DFT results

At the PBE level, Cs2AuYI6 (space group P4/mmm) (remark: doubtful) shows a density of electronic states g(E) within roughly 0.2 eV on either side of the Fermi level of 0.070 states/eV per atom.
According to PBE, PbSiGeC (space group R3m) (using the SnSiGeC cell parameters) has a DOS at the Fermi level of 0.051 states/eV per atom.
At the rSCAN level, HgAl2SiO6 (space group P-3m1) shows an effective mass of electrons of 0.31 mₑ.
In experiments on unstrained BP (F-43m), the volume is 11.77 Å³/atom (diffraction). At the PBE+D3(BJ) level, c-boron phosphide (under uniaxial strain of -1% in the [110] direction) shows a volume of 11.6 Å3/atom.
According to vdW-DF-C09, alpha-titanium (space group P63/mmc) (-0.8% isotropic strain within the (0001) plane) has a density of electronic states g(E) within roughly 0.2 eV on either side of the Fermi level of 1.038 states/eV per atom, a Fermi-surface average of vF of 2.811 10⁵ m/s, a strain energy per atom of 1.518 meV/atom and an average in-plane stress (σxx + σyy)/2 (tensile > 0) of -1.838 GPa.
According to PW91, Cu4SSe (space group Amm2) has a computed Eg of 0.41 eV.
According to PBE+D3(BJ), WSeTe (space group P63mc) (+0.75% isotropic strain within the (0001) plane) has an out-of-plane strain normal to (0001) of -0.308 %.
At the LDA level, Pt4GeV (space group P-6m2) (-2.4% isotropic strain within the (0001) plane) shows a density of electronic states g(E) within roughly 0.2 eV on either side of the Fermi level of 1.042 states/eV per atom, a near-EF spin polarization of 29.25 % and a maximum local spin moment of 0.748 μ_B.
Measurements on unstrained BaTiO3 (P4mm) find a band gap of 3.25 eV. According to mBJ, tetragonal barium titanate (space group P4mm) (using the PbTiO3 cell parameters) has a computed Eg of 2.85 eV.
According to SevenNet-0+D3(BJ) (machine-learned potential), ordered Ge0.5Si2.5N4 (space group Pm) (-2.4% biaxial strain parallel to (010), zero out-of-plane strain) has a strain energy per atom of 22.85 meV/atom and an average in-plane stress (σxx + σyy)/2 (tensile > 0) of -14.83 GPa.
At the PBEsol level, BaSrZrSnO6 (space group F-43m) shows a volume of 14.0 Å3/atom.
At the r2SCAN level, WTi3Si2Ge2 (space group Pm) (-2.4% isotropic strain within the (001) plane) shows a volume of 14.9 Å3/atom.
At the PBEsol level, Si2CGe (space group P3m1) shows a volume of 15.0 Å3/atom.
According to PET-OMat-S (machine-learned potential), Ga4Al4N7Sb (space group Cm) (remark: without LO-TO splitting) has a highest optical phonon frequency at Γ of 764 cm^-1.
According to GLLB-SC, BaMgSeTe (space group R3m) has a computed smallest valence-to-conduction band gap at the same k-point of 3.595 eV.
According to PBE, Ba2CaHf3O9 (space group Amm2) has a volume of 14.7 Å3/atom.
At the revTPSS level, TaTi2Co6 (space group C222) shows a computed Eg of 0.00 eV.
According to r2SCAN, ThGa2 (space group I41/amd) (+0.8% isotropic strain within the (001) plane) (remark: without LO-TO splitting) has a highest optical phonon frequency at Γ of 264 cm^-1.
According to PBEsol+D3(BJ), AlB4N3Sb2 (space group Cm) has a density of electronic states g(E) within roughly 0.2 eV on either side of the Fermi level of 0.084 states/eV per atom.
At the MACE-MPA-0 (machine-learned potential) level, Ga3PAs2 (space group Cm) (remark: without LO-TO splitting) shows a highest optical phonon frequency at Γ of 335 cm^-1.
At the LDA level, cubic Laves phase ZrMn2 (FM) shows a density of electronic states g(E) within roughly 0.2 eV on either side of the Fermi level of 1.205 states/eV per atom, a near-EF spin polarization of 33.80 % and a maximum local spin moment of 0.727 μ_B.
According to LDA, MgCd2PbO4 (space group Amm2) has an effective mass of electrons of 0.71 mₑ.
According to LDA, GeVCSn (space group R3m) has a density of electronic states g(E) within roughly 0.2 eV on either side of the Fermi level of 0.587 states/eV per atom and a Fermi-surface average of vF of 5.255 10⁵ m/s.
According to PET-MAD-S 1.6 (machine-learned potential), TiMo (space group Cmme) has a volume of 16.2 Å3/atom.
According to PBE, LuAlO3 (LuAP) (space group R-3) (using the ScAlO3 cell parameters) has a computed smallest valence-to-conduction band gap at the same k-point of 4.922 eV.
According to PBE, CuO (cupric oxide) (space group P42/mmc) (P = 6 GPa) has a density of electronic states g(E) within roughly 0.2 eV on either side of the Fermi level of 0.555 states/eV per atom and a Fermi-surface average of vF of 2.993 10⁵ m/s.
According to HSE06, BaZrTe3 (space group Pnma) has a computed smallest valence-to-conduction band gap at the same k-point of 0.364 eV.
According to PBE, KLaSn2O6 (space group P4/mmm) (at 5 GPa) has a computed Eg of 1.55 eV.
According to PBEsol, GeSiN2O (space group Cm) (under uniaxial strain of -2.4% in the [001] direction) has a maximum distance from Si to its first-shell neighbors of 1.739 Å and a strain averaged over the two transverse directions of 0.303 %.
At the PBEsol level, TlGaPAs (space group R3m) shows a crystal density of 6.351 g/cm^3, a ⟨dNN⟩ of 2.439 Å, a cell length a of 4.126 Å, a lattice parameter c of 20.21 Å and a mean bond length between the Tl site and its 4 nearest neighbours of 2.593 Å.
According to HSE06@PBE, MgCd2HgSe4 (space group Pmm2) (uniaxial [010] strain of +3%, laterally clamped) has a computed smallest valence-to-conduction band gap at the same k-point of 1.122 eV.
At the PBE level, TaSiC2 (space group P3m1) shows a density of electronic states g(E) within roughly 0.4 eV on either side of the Fermi level of 0.333 states/eV per atom.